Computed values

crystal  symmetry  system  theory  remark  result  measured
Al5B2P7  Imm2  -  DFT-PBEsol  -  a 3.631 angstrom; length of lattice vector b 25.73 angstrom; lattice constant c 5.277 angstrom; density ρ 2.515 g/cm^3; average nearest-neighbour interatomic distance 2.178 angstrom; min. B–1NN distance 1.991 angstrom  -
VHfTaC3  P-3m1, trigonal  P-3m1 configuration, 0% heteroatomic pairs  DFT-PBEsol  -  density of states within about 0.4 eV of the Fermi energy 0.319 states/eV per atom  -
Ti2Nb3VN6  P3m1  -  DFT-PBEsol  -  average volume per atom 9.8 Å³/atom  -
La2GeBr2  R-3m, rhombohedral  at the lattice parameters of La2GeI2  MACE-MPA-0+D3(BJ) (machine-learned potential)  -  C44 1.62 GPa; ν_VRH 0.252  -
Ba2Zr2Ge3O12  R-3, rhombohedral  -  vdW-DF-cx  doubtful: it includes the strain energy of another functional's geometry  heat of formation -2.68 eV/atom  -
BaPbZrSnO6  P4mm, tetragonal  pressurized to 5 GPa  DFT-PBEsol  -  average volume per atom 13.7 Å³/atom  -
α-MoSi2  I4/mmm  at 12 GPa  DFT-PBEsol  -  average volume per atom 12.7 Å³/atom  MoSi2 (I4/mmm) at ambient pressure: volume 13.42 Å³/atom (diffraction)
CoCuAl2  Fm-3m  -  DFT-PBE  -  density of states within about 0.2 eV of the Fermi energy 0.539 states/eV per atom; mean magnitude of the group velocity on the Fermi surface 5.366 10⁵ m/s; direction-averaged Drude plasma frequency 6.062 eV; directionally averaged resistivity–mean free path product 8.032 10⁻¹⁶ Ω m²  -
ZrNCl  -  two-dimensional structure, +0.75% in-plane uniaxial strain perpendicular to the shortest lattice vector  DFT (r2SCAN)  without LO-TO splitting  highest Γ-point phonon frequency 669 cm^-1  -
Pb2RuSnO6  Pmm2, orthorhombic  -  DFT-PBE  -  heat of formation -1.13 eV/atom  -
SnGeSi  Imm2  +0.8% biaxial strain in the (100) plane  DFT (r2SCAN)  -  average volume per atom 25.7 Å³/atom  -
hexagonal close-packed Al  -  -  DFT (r2SCAN)  -  average volume per atom 16.0 Å³/atom  Al (Fm-3m): volume 16.60 Å³/atom (diffraction)
Ta3Sn  Pm-3n  -  DFT-PBEsol  -  density of states within about 0.2 eV of the Fermi energy 1.123 states/eV per atom  -
B2 ScRu  -  biaxially strained by +3% in the (111) plane  DFT-PBEsol  without LO-TO splitting  highest Γ-point phonon frequency 228 cm^-1  -
HfTiNb2N4  P2/m, monoclinic  biaxially strained by -0.75% in the (001) plane  PET-MAD-S 1.6 (machine-learned potential)  -  elastic strain energy 1.078 meV atom⁻¹; mean biaxial stress (tension positive) -2.207 GPa  -
Bi2ScSbSe2Te4  -  two-dimensional structure, strained +1.5% along both in-plane axes  DFT-PBE  -  average electron effective mass 0.19 m_0  -
WTi3O8  Cmmm, orthorhombic  -  DFT (r2SCAN)  doubtful  density of states within about 0.4 eV of the Fermi energy 0.381 states/eV per atom; spin polarisation in the vicinity of the Fermi level 63.48 %  -
Ir2GeSi2  I4/mmm, tetragonal  biaxially strained by +2.25% in the (001) plane  DFT-PBEsol  -  strain component in the direction normal to (001) -2.026 %  -
RbDyPdO3  Imm2  -  DFT-PBEsol  -  a 3.517 angstrom; length of lattice vector b 3.986 angstrom; lattice constant c 12.41 angstrom; density ρ 7.679 g/cm^3; average nearest-neighbour interatomic distance 2.128 angstrom  -
MnVO4  P21/c, monoclinic  biaxially strained by +2.4% in the (010) plane  rSCAN  -  density of states within about 0.4 eV of the Fermi energy 0.230 states/eV per atom; spin polarisation in the vicinity of the Fermi level 99.29 %; highest spin magnetic moment among all atomic sites 3.235 μ_B  -
Ba3Si6N4O9  P3  +1.5% biaxial strain in the (0001) plane  DFT-PBEsol  -  average volume per atom 14.4 Å³/atom  -
SnPbZrTiO6  Imm2, orthorhombic  -  DFT (LDA)  -  computed minimum direct energy gap 2.130 eV  -
wurtzite SiGe  P63mc, hexagonal  ε_biax = +2.4% in the (10-10) plane, all other strains zero  GFN1-xTB (tight binding)  without LO-TO splitting  highest Γ-point phonon frequency 310 cm^-1  Si0.5Ge0.5 (diamond-type random alloy, Fd-3m): highest zone-centre phonon 490 cm⁻¹ (film, 300 K, Raman scattering)
Ge3Si  P-3m1, trigonal  -  DFT-PBE  -  lowest zone-center optical phonon frequency (negative if imaginary) 54.44 cm^-1  -
ZrTiCr2N4  P2/m, monoclinic  -  LDA (VWN)  -  total magnetic moment per atom 0.50 μ_B/atom  -
fcc Ti  -  -  r²SCAN+rVV10  -  compression modulus 116 GPa  Ti (P63/mmc): bulk modulus 106.4 GPa (300 K)
NbAs  Fm-3m  -  DFT (LDA)  doubtful: the pseudopotential, basis or grid may have caused an error  heat of formation -0.29 eV/atom  -
LaTiSi2  Pmn21  -0.5% biaxial strain in the (001) plane  DFT-PBE  -  a 3.752 angstrom; length of lattice vector b 7.721 angstrom; lattice constant c 5.440 angstrom; density ρ 5.119 g/cm^3; average nearest-neighbour interatomic distance 2.631 angstrom; min. La–1NN distance 2.984 angstrom  -
AgTl2CoF6  C2/m, monoclinic  -  DFT (r2SCAN)  -  highest spin magnetic moment among all atomic sites 2.960 μ_B  -
zinc-blende CdS  F-43m, cubic  -  GW (G0W0@PBE)  -  computed band gap Eg 2.18 eV  band gap 2.5 eV (cubic, 298 K)
L12 TiZn3  Pm-3m, cubic  [110] axis strained uniaxially by +2%  DFT (LDA)  -  density of states within about 0.2 eV of the Fermi energy 0.716 states/eV per atom; mean magnitude of the group velocity on the Fermi surface 3.606 10⁵ m/s; elastic strain energy 1.212 meV atom⁻¹; axial stress under uniaxial loading (tensile positive) 1.618 GPa  -
BaSb2O6  P-31m, trigonal  biaxially strained by +2.4% in the (0001) plane  CHGNet 0.3.0 (machine-learned potential)  -  average volume per atom 16.5 Å³/atom  unstrained BaSb2O6 (P-31m): volume 15.59 Å³/atom (294 K, diffraction)